compound	symmetry	case	functional	average volume per atom [Å³/atom]	experiment
LaCoGe3	I4mm, no. 107	-	LAK	19.2	volume = 18.67 Å³/atom (diffraction)
Cu3Sn	P63/mmc, no. 194	biaxially strained by +1.5% in the (11-20) plane	PET-MAD-S 1.6 (machine-learned potential)	14.3	unstrained Cu3Sn (Cmcm): volume = 14.27 Å³/atom (293 K, diffraction)
CaTiO3	R3c, no. 161	-	DFT (r2SCAN)	11.3	CaTiO3 (Pnma): volume = 11.18 Å³/atom (diffraction)
Ti10CdIn	C2/m	-	DFT-PBEsol	17.2	-
BaPbSe2	R-3m, no. 166	-	DFT (r2SCAN)	33.0	-
Pd2CoAu	P4/mmm, no. 123	-	EAM (force field)	14.5	-
BaMg2Ag4	I4/mmm, no. 139	-	vdW-DF2	24.9	-
Hf2TiSe3Te3	P3m1, no. 156	+3% strain applied along the [11-20] axis	rVV10	28.0	-